{"compound": "Zr3Cd2B4", "space_group": "R-3m", "method": "DFT (r2SCAN)", "formation energy per atom [eV/atom]": -0.74}
{"compound": "monoclinic S5 Sb1 Sc1 Sn1", "space_group": "C2/m", "method": "r²SCAN+rVV10", "computed E_g (direct) [eV]": 1.75}
{"compound": "monoclinic Mg1 O5 Sb1 Sc1", "space_group": "Cc", "method": "r²SCAN+rVV10", "net magnetic moment μ [μB/atom]": 0.00}
{"compound": "monoclinic Ca2 O3 Zr1", "space_group": "C2/m", "method": "DFT (r2SCAN)", "net magnetic moment μ [μB/atom]": 0.00}
{"compound": "orthorhombic cadmium selenate(011) surface", "space_group": "Cmcm", "method": "r²SCAN+rVV10", "E_surf [J m⁻²]": 0.66}
{"compound": "LiSi3N4", "space_group": "Cmc21", "method": "DFT (r2SCAN)", "net magnetic moment μ [μB/atom]": 0.00}
{"compound": "tetragonal copper aluminate", "space_group": "I-42d", "method": "r²SCAN+U", "formation energy per atom [eV/atom]": -2.53, "measured": "CuAl2O4 (Fd-3m): formation enthalpy = -1824 kJ/mol (powder, DSC of the reaction with CO)"}
{"compound": "Ba3P2F4", "space_group": "C222", "method": "r²SCANh", "net magnetic moment μ [μB/atom]": 0.00}
{"compound": "LuMn2GaGe", "space_group": "I4mm", "method": "DFT (r2SCAN)", "net magnetic moment μ [μB/atom]": 0.00}
{"compound": "trigonal Be2 Mn1 Sb1", "space_group": "P3m1", "method": "r²SCAN+rVV10", "volume [Å^3/atom]": 16.0}
{"compound": "Na3Mn2P3", "space_group": "R-3m", "method": "DFT (r2SCAN)", "volume [Å^3/atom]": 23.2}
{"compound": "rhombohedral As2 Li1 Sn2", "space_group": "R-3m", "method": "rev-vdW-DF2", "density [g/cm³]": 5.48, "decomposition energy (negative if stable) [meV per atom]": -5, "N(E_F) [per eV per atom]": 0.26}